Computed values

Calculations on a (100)-oriented tetragonal NiPb<sub>3</sub>P<sub>4</sub> surface in I-42m (8.9 Å film) with DFT (r2SCAN) (remark: doubtful: it includes the strain energy of another functional's geometry) yield an E<sub>surf</sub> of 0.4 J/m^2.
Calculations on a (100)-oriented orthorhombic YAlSi surface in Cmcm (6.0 Å film) with AM05 (remark: doubtful: it includes the strain energy of another functional's geometry) yield an E<sub>surf</sub> of 1.5 J/m^2.
With DFT (PBEsol), we obtain for a (001)-oriented tetragonal FeF<sub>2</sub> surface in P4<sub>2</sub>/mnm (7.1 Å film) (remark: not the ground state) an avg. NN distance r<sub>NN</sub> of 1.936 angstrom, a slab thickness between the outermost nuclei of 5.473 angstrom and a minimum atomic pair distance r<sub>min</sub> of 1.895 angstrom.
With r2SCAN+rVV10, we obtain for a (0001)-oriented alpha-quartz-type BeF<sub>2</sub> surface (8.7 Å film) an E<sub>vac</sub> − E<sub>CBM</sub> of 2.2 eV.
Calculations on a 2D sheet of monoclinic SnHgSe<sub>2</sub> in Cm (1 layer) with PBE+D3 yield a hole effective mass m<sub>h</sub>* harmonically averaged over directions of 0.831 m_0.
With DFT (PBEsol), we obtain for Nb6AlGa in Pm-3 an atomic volume of 17 Å³/atom.
Calculations on a (110)-oriented cubic BN surface in F-43m (9.0 Å film) with DFT (PBE) yield an E<sub>surf</sub> of 2.8 J/m^2.
Calculations on a (100)-oriented tetragonal ThAgPO surface in P4/nmm (9.9 Å film) with DFT (r2SCAN) yield an E<sub>surf</sub> of 1.5 J/m^2.
With MS2, we obtain for monoclinic Al<sub>3</sub>InGaP<sub>3</sub>As<sub>2</sub> in Pm (remark: doubtful: it includes the strain energy of another functional's geometry) a heat of formation of -0.5 eV/atom.
With DFT (r2SCAN), we obtain for TiRu2GeO8 in Immm a computed band gap of 0.0 eV.
With DFT (r2SCAN), we obtain for tetragonal NbSi<sub>2</sub>C<sub>3</sub> in I-4m2 (remark: doubtful) an average DOS within approximately ±0.4 eV of the Fermi level of 0.388 states/eV per atom.
Calculations on a neutral P vacancy (site 3 of 3) in GaAl3P3As in Pmm2 (32-atom cell) with DFT (PBE) yield a computed widest DOS gap near the Fermi level E<sub>F</sub> of 0.990 eV and a computed energy separation between the highest filled and lowest empty states of 0.000 eV.
With rev-vdW-DF2, we obtain for a 2D sheet of rhombohedral GeSb<sub>2</sub>STe<sub>3</sub> in R3m (1 layer) an avg. NN distance r<sub>NN</sub> of 2.888 angstrom, a thickness between the outermost atoms of 10.63 angstrom and a lattice constant a of 4.154 angstrom.
Calculations on a (001)-oriented monoclinic MnFeGaAs surface in P2<sub>1</sub> (14.0 Å film) with DFT (LDA) yield a magnetic moment per atom of 0.9 μB/atom.
With PET-OMat-S (machine-learned potential), we obtain for monoclinic InAlB<sub>2</sub>Sb<sub>4</sub> in Cm a θ<sub>D</sub> from the mean sound velocity of 260.4 K.
With PET-OMat-S+D3(BJ) (machine-learned potential), we obtain for triclinic AgAlCl<sub>4</sub> in P-1 an atomic volume of 22 Å³/atom.
With DFT (PBEsol), we obtain for a neutral Ni vacancy defect (v<sub>Ni</sub>) (next to 2 Co, 2 Fe, 2 Mn and 6 Ni) in tetragonal MnFeCoNi<sub>5</sub> in P4/mmm (32-atom cell) a mean outward relaxation of the nearest neighbours around the defect of -0.025 angstrom and a maximum atomic displacement in the host lattice of 0.070 angstrom.
Calculations on orthorhombic Mg<sub>2</sub>Hg in Pnma with MACE-MPA-0 (machine-learned potential) yield an atomic volume of 22 Å³/atom. Experiment gives it a volume of 21.05 Å³/atom (diffraction).
With DFT (PBEsol), we obtain for the (110) surface of LaLuN2 in P4/mmm (5.0 Å film) an E<sub>vac</sub> − E<sub>CBM</sub> of 1.9 eV.
With PET-OMAD-S (machine-learned potential), we obtain for L12 Ag<sub>3</sub>In a heat of formation of -0.1 eV/atom.
With vdW-DF-cx, we obtain for the (001) surface of CoPtNi in P2/m (19.2 Å film) a magnetic moment per atom of 1.0 μB/atom.
With DFT (PBE), we obtain for a neutral Zn vacancy defect (v<sub>Zn</sub>) in hexagonal Pd<sub>3</sub>Zn in P6<sub>3</sub>/mmc (24-atom cell) (remark: doubtful) an average DOS within approximately ±0.4 eV of the Fermi level of 0.918 states/eV per atom.
With DFT (LDA), we obtain for a 2D sheet of tetragonal FeSe in P4/nmm (2 layers) (remark: doubtful) an electron work function of 4.6 eV. In experiments on FeSe (P4/nmm), the work function is 5.05 eV (on the (001) face, by laser photoemission, on a cleaved crystal).
With DFT (PBEsol), we obtain for a (11-20)-oriented hexagonal VReB<sub>4</sub> surface in P-6m2 (7.1 Å film) an E<sub>surf</sub> of 3.7 J/m^2.
With DFT (PBEsol), we obtain for a Bi-for-Si substitution (Bi<sub>Si</sub>) in rhombohedral Mg<sub>2</sub>TiSiO<sub>6</sub> in R3 (1 in 4) a lattice constant a of 5.021 angstrom, a c lattice constant of 13.76 angstrom, an average distance from the dopant site to its 6 nearest neighbors of 2.184 angstrom and a lattice volume change on a per-atom basis of 5.596 %.
With DFT (PBEsol), we obtain for O3-type NaCoO<sub>2</sub> a lattice constant a of 2.890 angstrom, a c lattice constant of 15.38 angstrom, a ρ of 5.100 g/cm^3, an avg. NN distance r<sub>NN</sub> of 2.022 angstrom and an average distance d<sub>avg</sub> from Co to the 6 nearest atoms of 1.925 angstrom. Experiment gives it a = 2.88, c = 15.58 Å (rhombohedral, ABCABC oxygen packing, powder).
Calculations on a sheet of Nb2SnPtS8 with DFT (PBE) yield an electron work function of 5.6 eV.
With DFT (r2SCAN), we obtain for the (010) surface of Ag2CuSn in P21/m (4.6 Å film) (remark: doubtful: it includes the strain energy of another functional's geometry) an E<sub>surf</sub> of 0.7 J/m^2.
With DFT (PBEsol), we obtain for a neutral La vacancy defect (v<sub>La</sub>) in rhombohedral La<sub>2</sub>FeAlO<sub>6</sub> in R-3 (40-atom cell, from the pure elements) a defect formation enthalpy ΔH<sub>f</sub> of 8.5 eV.
Calculations on a (001)-oriented monoclinic Ag<sub>2</sub>In<sub>5</sub> surface in C2/m (14.2 Å film) with DFT (r2SCAN) (remark: doubtful: it includes the strain energy of another functional's geometry) yield an E<sub>surf</sub> of 0.4 J/m^2.
Calculations on a neutral Fe vacancy defect (v<sub>Fe</sub>) in L12 AlFe<sub>3</sub> (32-atom cell, Fe-rich) with DFT (PBEsol) yield a defect formation enthalpy ΔH<sub>f</sub> of 1.9 eV.
Calculations on neutral antisite Ta on the Ge sublattice (Ta<sub>Ge</sub>) in orthorhombic TaTi<sub>3</sub>Si<sub>3</sub>Ge in Pmm2 (32-atom cell) with DFT (r2SCAN) yield a mean outward relaxation of the nearest neighbours around the defect of -0.026 angstrom and a maximum atomic displacement in the host lattice of 0.215 angstrom.